r²SCAN gives Ir3Pb7 [Im-3m] a density ρ of 14.02 g/cm³, a ⟨d$_{NN}$⟩ of 2.887 Å, a unit-cell parameter a of 9.866 Å and an average first-shell bond length around the Pb site of 3.000 Å.

r²SCAN gives BaRa$_{2}$Sc$_{3}$Si$_{3}$H$_{3}$ [R3, no. 146] a density ρ of 4.427 g/cm³, a ⟨d$_{NN}$⟩ of 2.354 Å, a unit-cell parameter a of 8.039 Å, a c lattice constant of 16.32 Å and an average first-shell bond length around the Sc site of 1.987 Å.

r²SCAN gives As$_{4}$SSe$_{5}$ [C2/m, no. 12] a density ρ of 4.964 g/cm³, a ⟨d$_{NN}$⟩ of 2.463 Å, a unit-cell parameter a of 17.42 Å, a cell length b of 3.779 Å, a c lattice constant of 7.509 Å and an angle between the a and c axes of the conventional cell of 100.4 degrees.

HSE06 gives ScAl$_{2}$Ga$_{2}$N$_{5}$ [C2, no. 5] a density ρ of 4.434 g/cm³, a ⟨d$_{NN}$⟩ of 1.936 Å, a unit-cell parameter a of 4.516 Å, a cell length b of 22.65 Å, a c lattice constant of 4.516 Å and an angle between the a and c axes of the conventional cell of 90.03 degrees.

r²SCAN predicts that Mg$_{2}$WMo [P4mm, no. 99] has a density ρ of 7.465 g/cm³, a ⟨d$_{NN}$⟩ of 2.780 Å, a unit-cell parameter a of 3.271 Å, a c lattice constant of 6.827 Å and a mean distance between the magnesium site and the 13 closest atoms of 3.081 Å.

PBEsol gives InF3 [R-3c] (-0.75% biaxial strain in the (0001) plane) a density ρ of 4.799 g/cm³, a ⟨d$_{NN}$⟩ of 2.084 Å, a minimum first-shell distance around In of 2.084 Å, a largest In–ligand distance in the first coordination shell of 2.084 Å and a strain perpendicular to the (0001) plane of 0.485 %. In the lab, unstrained InF3 (hexagonal, R-3c) shows a density of 4.39 g/cm³ (298 K).

PBEsol gives UPdIn [P-62m, no. 189] a density ρ of 12.19 g/cm³, a ⟨d$_{NN}$⟩ of 2.835 Å, a unit-cell parameter a of 7.169 Å, a c lattice constant of 4.217 Å and a mean distance between the indium site and the 12 closest atoms of 3.081 Å. In experiments on UPdIn (P-62m), a = 7.421 Å (Fe2P type).

r²SCAN+rVV10 predicts that As2PTe3 [P-3m1] has a density ρ of 6.086 g/cm³, a ⟨d$_{NN}$⟩ of 2.786 Å, a unit-cell parameter a of 3.971 Å, a c lattice constant of 22.52 Å and a mean distance between the phosphorus site and the 3 closest atoms of 2.505 Å.

PBEsol gives Eu$_{2}$H$_{3}$I [P-3m1, no. 164] a density ρ of 7.005 g/cm³, a ⟨d$_{NN}$⟩ of 2.535 Å, a unit-cell parameter a of 4.032 Å, a c lattice constant of 7.306 Å and a mean distance between the iodine site and the 14 closest atoms of 3.440 Å.

PBEsol predicts that Zr$_{2}$Cr$_{2}$CN$_{3}$ [Imm2, no. 44] has a density ρ of 6.830 g/cm³, a ⟨d$_{NN}$⟩ of 2.012 Å, a unit-cell parameter a of 2.984 Å, a cell length b of 11.32 Å, a c lattice constant of 4.899 Å and a mean distance between the chromium site and the 6 closest atoms of 2.041 Å.

r²SCAN gives Nb$_{5}$Ga$_{3}$C [P6$_{3}$/mcm, no. 193] a density ρ of 8.238 g/cm³, a ⟨d$_{NN}$⟩ of 2.490 Å, a unit-cell parameter a of 7.728 Å, a c lattice constant of 5.345 Å and a mean distance between the gallium site and the 11 closest atoms of 2.827 Å.

HSE06+D3 predicts that C14H14Cl2CdN2O [P-1] has a density ρ of 1.781 g/cm³, a ⟨d$_{NN}$⟩ of 1.251 Å, a unit-cell parameter a of 7.887 Å, a cell length b of 9.252 Å, a c lattice constant of 10.54 Å and a mean distance between the cadmium site and the 5 closest atoms of 2.452 Å. Measurements on C14H14Cl2CdN2O (P-1) find a = 8.076, b = 9.357, c = 10.544 Å (single crystal, 293 K, single-crystal X-ray diffraction, on the paper's own axes).

PBEsol predicts that AlIn$_{3}$S$_{4}$ [C2/m, no. 12] (Cm ordering, 50% unlike pairs) has a density ρ of 4.605 g/cm³, a ⟨d$_{NN}$⟩ of 2.410 Å, a unit-cell parameter a of 8.905 Å, a cell length b of 7.750 Å, a c lattice constant of 11.34 Å and an angle between the a and c axes of the conventional cell of 113.0 degrees.

r²SCAN predicts that MoZr$_{2}$TiN$_{2}$ [Amm2, no. 38] has a density ρ of 6.957 g/cm³, a ⟨d$_{NN}$⟩ of 2.117 Å, a unit-cell parameter a of 3.179 Å, a cell length b of 7.646 Å, a c lattice constant of 6.959 Å and a mean distance between the molybdenum site and the 3 closest atoms of 2.141 Å.

r²SCAN gives Ba$_{2}$RuPbS$_{6}$ [P4/mmm, no. 123] a density ρ of 5.096 g/cm³, a ⟨d$_{NN}$⟩ of 2.632 Å, a unit-cell parameter a of 5.013 Å, a c lattice constant of 10.05 Å and a mean distance between the ruthenium site and the 2 closest atoms of 2.297 Å.

r²SCAN gives GaAlAsSb [P3m1, no. 156] a density ρ of 4.660 g/cm³, a ⟨d$_{NN}$⟩ of 2.523 Å, a unit-cell parameter a of 4.183 Å, a c lattice constant of 6.900 Å and a mean distance between the arsenic site and the 4 closest atoms of 2.520 Å.

r²SCAN gives Ta$_{2}$NbMo$_{6}$ [C2/m, no. 12] a density ρ of 11.65 g/cm³, a ⟨d$_{NN}$⟩ of 2.742 Å, a unit-cell parameter a of 13.19 Å, a cell length b of 4.506 Å, a c lattice constant of 5.304 Å and an angle between the a and c axes of the conventional cell of 111.2 degrees.

PBEsol predicts that Ti$_{2}$Cu$_{7}$ [C2/m, no. 12] has a density ρ of 7.972 g/cm³, a ⟨d$_{NN}$⟩ of 2.413 Å, a unit-cell parameter a of 4.589 Å, a cell length b of 8.159 Å, a c lattice constant of 6.315 Å and an angle between the a and c axes of the conventional cell of 107.8 degrees.

r²SCAN gives Au$_{4}$MnGa [Cmmm, no. 65] a density ρ of 15.08 g/cm³, a ⟨d$_{NN}$⟩ of 2.754 Å, a unit-cell parameter a of 4.742 Å, a cell length b of 8.987 Å, a c lattice constant of 4.716 Å and a mean distance between the manganese site and the 12 closest atoms of 2.908 Å.

PBEsol gives LaFe$_{2}$Pb [P6$_{3}$/mmc, no. 194] a density ρ of 8.897 g/cm³, a ⟨d$_{NN}$⟩ of 2.607 Å, a unit-cell parameter a of 4.511 Å, a c lattice constant of 9.697 Å and a mean distance between the lead site and the 6 closest atoms of 2.611 Å.

r²SCAN predicts that Zr5In2Pb [I4/mmm] has a density ρ of 8.246 g/cm³, a ⟨d$_{NN}$⟩ of 3.141 Å, a unit-cell parameter a of 4.480 Å, a c lattice constant of 17.91 Å and a mean distance between the lead site and the 12 closest atoms of 3.187 Å.

r²SCAN gives Ca$_{6}$SiGe$_{5}$ [C2, no. 5] a density ρ of 3.566 g/cm³, a ⟨d$_{NN}$⟩ of 2.821 Å, a unit-cell parameter a of 9.190 Å, a cell length b of 10.78 Å, a c lattice constant of 6.059 Å and an angle between the a and c axes of the conventional cell of 101.4 degrees.

PBEsol gives Sc6UO12 [R-3] a density ρ of 5.218 g/cm³, a ⟨d$_{NN}$⟩ of 2.062 Å, a unit-cell parameter a of 9.391 Å, a c lattice constant of 8.747 Å and a mean distance between the scandium site and the 7 closest atoms of 2.217 Å.

r²SCAN predicts that RuBi2 [Fm-3m] has a density ρ of 11.75 g/cm³, a ⟨d$_{NN}$⟩ of 2.877 Å, a unit-cell parameter a of 6.645 Å and a shortest Ru nearest-neighbor distance of 2.877 Å.